Computed values

HfCuSi [Pnma, no. 62] by DFT-r2SCAN → bulk modulus B0 165 GPa
Mn2FeSbO6 [R3] by r2SCAN+rVV10 → largest atomic magnetic moment 4.05 μB, magnetization 0.52 T, energy advantage of parallel spin alignment over the best alternative arrangement -184 meV per magnetic atom [lab value: Mn2FeSbO6 (ilmenite-type, Fe/Sb disordered, R-3): saturation moment per atom = 0.435 μB (ceramic, 10 K, SQUID magnetometry)]
BeI₂ (beryllium diiodide) [I-42d, no. 122] by r2SCAN+rVV10 → total magnetic moment per atom 0.00 μB per atom
SrAlSi [P-6m2, no. 187] by linear response in PBEsol → electron-phonon coupling constant λ 0.75
Na2TcI6 [P-31m] by r2SCAN+rVV10 → total magnetic moment per atom 0.00 μB per atom
NaAg2SI [Amm2] by DFT-HSE06 → theoretical minimum direct band gap 1.55 eV
Ca₂IrH₅ [I4mm, no. 107] by DFT-r2SCAN → crystallographic density Dx 4.90 g cm⁻³, decomposition energy ΔEd (compound minus competing phases) -59 meV atom⁻¹, energy of cohesion 3.59 eV atom⁻¹ [lab value: Ca2IrH5 (fluorite-type metal lattice, Fm-3m): density = 4.8 g/cm³]
RbPt₂S₃ [R-3m, no. 166] by DFT-PBE → total magnetic moment per atom 0.00 μB per atom
LiMn₆Ge₄Bi₂ [P6/mmm, no. 191] by DFT-r2SCAN → heat of formation 0.01 eV atom⁻¹
Ti₂AgAl [I4/mmm, no. 139] by optB86b-vdW → heat of formation -0.18 eV atom⁻¹
ZrNi₃Au₂ [R3m, no. 160] by DFT-r2SCAN → shear modulus 78 GPa, Young's modulus 206 GPa
Rb₄NiO₅ [P-1, no. 2] by r2SCAN+U → total magnetic moment per atom 0.00 μB per atom
Eu2PO3N [Cmc21] by r2SCAN+U, with Eu²⁺ and U = 5 eV → lowest empty 4f level in r2SCAN+U 11.3 eV, highest filled 4f level in r2SCAN+U 0.9 eV
Sr₃GeO₅ [P-43m, no. 215] by DFT-HSE06 → theoretical band gap 3.86 eV
Al2NbO5F [C2/m] by DFT-HSE06 → theoretical minimum direct band gap 5.03 eV
Hf₄C₃Br₂ [P-3m1, no. 164] by r2SCAN+rVV10 → heat of formation -1.26 eV atom⁻¹
AsHBrCl7 [P-1] by r2SCAN+rVV10 → heat of formation -0.50 eV atom⁻¹
Li3MnScO5 [C2/m] by DFT-r2SCAN → crystallographic density Dx 3.69 g cm⁻³, decomposition energy ΔEd (compound minus competing phases) 49 meV atom⁻¹, energy of cohesion 5.22 eV atom⁻¹
Be₄BN [I4₁/amd, no. 141] by DFT-r2SCAN → crystallographic density Dx 2.36 g cm⁻³, energy of cohesion 4.70 eV atom⁻¹
Ag₂Hg₃I₈ [P-42m, no. 111] by DFT-HSE06 → theoretical band gap 2.29 eV
Zr₂FeAl₃ [Pmna, no. 53] by DFT-r2SCAN → average volume per atom 16.9 Å^3/atom
KBa2Ag6 [P6/mmm] by DFT-r2SCAN → total magnetic moment per atom 0.00 μB per atom
Mn₆Pt₉Ga₄ [P4/mmm, no. 123] by DFT-r2SCAN → average volume per atom 15.2 Å^3/atom
LiPd₂ScTe₂ [P-4m2, no. 115] by DFT-r2SCAN → average volume per atom 21.2 Å^3/atom